Simulation summary

a zincblende cadmium(II) oxide(110) slab (10.8 Å thick) was studied in rSCAN, where its conduction band minimum below the vacuum level equals 5.27 eV.
A two-dimensional (2D) nanosheet of GeSb2S2Te2 (R3m) (2 ML) was studied in rSCAN (remark: doubtful), where its conduction band minimum below the vacuum level equals 4.01 eV.
A two-dimensional (2D) nanosheet of beta-hafnium nitride bromide (3 ML) was studied in PBE+D3(BJ), where its conduction band minimum below the vacuum level equals 4.20 eV.
Within PBE+D3(BJ), a two-dimensional (2D) nanosheet of GeSiP2 (Cm) (2 ML) (remark: doubtful) is found to have a conduction band minimum below the vacuum level of 4.30 eV.
As measured, NaCl (rock salt, Fm-3m) has an electron affinity of 0.5 eV (single crystal, from lowering of Na work function at Na colloids in NaCl, photoconductivity versus photoemission threshold). Within r2SCAN meta-GGA, a B1 table salt(001) slab (5.6 Å thick) is found to have a conduction band minimum below the vacuum level of 1.20 eV.
Within r2SCAN+D3(BJ), a CaSrO4(100) slab (I422) (12.1 Å thick) is found to have a conduction band minimum below the vacuum level of 1.04 eV.
Within DFT-LDA, a LuScAlN3(010) slab (Imm2) (4.5 Å thick) is found to have a conduction band minimum below the vacuum level of 2.75 eV.
Within r2SCAN meta-GGA, a (001)-oriented surface of TeO2 (tellurium dioxide) (P4_32_12) (9.3 Å thick) is found to have a conduction band minimum below the vacuum level of 2.68 eV.
Within DFT (PBEsol), a CdHgSTe(11-20) slab (R3m) (8.9 Å thick) is found to have a conduction band minimum below the vacuum level of 4.51 eV.
a zincblende silicon carbide(110) slab (H-terminated 9.3 Å slab) was studied in HSE06@PBE, where its conduction band minimum below the vacuum level equals 2.72 eV.
A (110)-oriented surface of HfTiO4 (hafnium titanate) (Pmc2_1) (7.1 Å thick) was studied in DFT (PBE), where its conduction band minimum below the vacuum level equals 4.07 eV.
Within DFT (PBEsol), the (101) surface of rutile GeO2 (P42/mnm) (9.7 Å film) is found to have a conduction band minimum below the vacuum level of 5.58 eV.
When HfO2 (phase not stated) is measured, the electron affinity is 2.5 eV. Within DFT (PBE), a (100)-oriented surface of HfO2 (hafnia) (P4_2/nmc) (3.6 Å thick) is found to have a conduction band minimum below the vacuum level of 2.26 eV.
Experimentally, LiNbO3 (R3c) has an electron affinity of 1.5 eV. Within r2SCAN meta-GGA, the (11-20) surface of ferroelectric LiNbO3 (R3c) (7.6 Å film) is found to have a conduction band minimum below the vacuum level of 4.36 eV.
Within DFT (PBEsol), a slab model of the (110) surface of InN (indium(III) nitride) (slab thickness of about 11 Å) is found to have a conduction band minimum below the vacuum level of 4.86 eV.
A sheet of GeS2 was studied in PBEsol+D3(BJ), where its conduction band minimum below the vacuum level equals 3.89 eV.
Within r2SCAN meta-GGA, a two-dimensional (2D) nanosheet of CdCl2 (cadmium(II) chloride) is found to have a conduction band minimum below the vacuum level of 3.73 eV.
Experiment gives SnSe (orthorhombic (GeS-type, Pnma)) an electron affinity of 4.03 eV ((100) face, photoemission plus optical absorption). Within optB86b-vdW, a two-dimensional (2D) nanosheet of alpha-tin monoselenide (3 ML) is found to have a conduction band minimum below the vacuum level of 3.77 eV.
a KLaTiO4(100) slab (P4/nmm) (3.8 Å thick) was studied in r2SCAN meta-GGA, where its conduction band minimum below the vacuum level equals 1.48 eV.
Within PBE0@PBE, a two-dimensional (2D) nanosheet of SnGeSe2 (Pmc2_1) (number of layers: 1) (remark: doubtful) is found to have a conduction band minimum below the vacuum level of 3.17 eV.
Within HSE06@PBE, an α-magnesium hydride(001) slab (P4_2/mnm) (6.0 Å thick) is found to have a conduction band minimum below the vacuum level of 1.76 eV.
A two-dimensional (2D) nanosheet of Sn4SeS3 (Pm) (2 ML) was studied in DFT (PBE) (remark: doubtful), where its conduction band minimum below the vacuum level equals 3.35 eV.
The (11-20) surface of PbAs2O6 (P-31m) (10.0 Å film) was studied in DFT (PBEsol), where its conduction band minimum below the vacuum level equals 4.51 eV.
As measured, the (110) surface of InSb (F-43m) has an electron affinity of 4.59 eV (single crystal, (110) face, photoelectric threshold minus gap). Within HSE06 hybrid DFT, a zincblende indium(III) antimonide(110) slab (14.1 Å thick) is found to have a conduction band minimum below the vacuum level of 3.93 eV.